Simulation summary

| Formula | Space group | Case | Theory | Remark | Result | experimental value |
|---|---|---|---|---|---|---|
| SiSSe | P3m1 | sheet, 2 monolayers | PBEsol+D3(BJ) | doubtful | electron affinity (EA) 5.59 eV | - |
| tetragonal ZrO2 | - | phosphorus-on-oxygen substitution (P_O), 25% P doping | DFT (PBEsol) | - | calculated energy separation between the highest filled and lowest empty states 0.000 eV | - |
| CaF2-type CoSi2 | - | neutral cobalt interstitial (Co_i), 24 atoms per supercell | DFT (PBEsol) | - | average DOS within approximately ±0.4 eV of the Fermi level 0.346 states/eV per atom | - |
| rutile TiO2(001) surface | P42/mnm | thickness t = 5.8 Å | DFT-LDA | - | calculated bandgap 2.76 eV | bulk TiO2 (rutile, P42/mnm): band gap = 3.0 eV |
| argutite (GeO2) | - | (101) face, thickness t = 12.1 Å | DFT (PBE) | - | calculated smallest valence-to-conduction band gap at the same k-point 1.871 eV | bulk GeO2 (rutile, P42/mnm): band gap = 4.68 eV (10 K, optical absorption) |
| ordered SnS1.5Se0.5 | Cm | sheet, 2 monolayers | DFT-LDA | - | calculated smallest valence-to-conduction band gap at the same k-point 0.881 eV | - |
| NaCl-type TlI(110) surface | - | thickness t = 15.1 Å | PBE0@PBE | - | calculated bandgap 3.79 eV | bulk TlI (Cmcm): band gap = 2.8 eV |
| CaSr2TeO6 | P21/c | nitrogen-on-oxygen substitution (N_O) (site 3 of 3), 8.33% N doping | DFT-LDA | - | net μ_spin per cell 1 μB; largest local magnetic moment (spin contribution) 0.575 μB | - |
| NbTa3Si4C8 | I-4m2 | - | DFT (PBE) | - | average DOS within approximately ±0.4 eV of the Fermi level 0.515 states/eV per atom | - |
| CaC2-type LaC2 | - | neutral hydrogen interstitial (H_i), in the lanthanum-rich limit, using a cell of 24 atoms | DFT (PBE) | - | ΔE_f 0.38 eV | - |
| La2Sb(100) surface | I4/mmm | thickness t = 7.0 Å | DFT (PBEsol) | - | vacuum work function 2.16 eV | - |
| Al3PAsSb | Imm2 | - | HSE06 hybrid DFT | - | calculated smallest valence-to-conduction band gap at the same k-point 1.840 eV | - |
| AlSb(110) surface | - | thickness t = 13.1 Å | DFT (PBEsol) | - | electron affinity (EA) 4.25 eV | electron affinity = 3.65 eV (single crystal, (110) face, photoelectric threshold minus gap) |
| hexagonal graphite (C) | - | sheet, 2 monolayers | rev-vdW-DF2 | - | mean nearest-neighbour (NN) spacing 1.423 Å; z_max − z_min of the atomic positions 3.341 Å; mean layer spacing 3.341 Å | - |
| Al2V3TiC2(11-20) surface | P3m1 | thickness t = 5.8 Å | r2SCAN meta-GGA | - | average DOS within approximately ±0.2 eV of the Fermi level 0.602 states/eV per atom | - |
| Ge(110) surface | - | d_slab = 10.1 Å, hydrogen termination | DFT-LDA | - | surface energy γ relative to the bulk crystal and gas-phase H2 0.312 J/m² | - |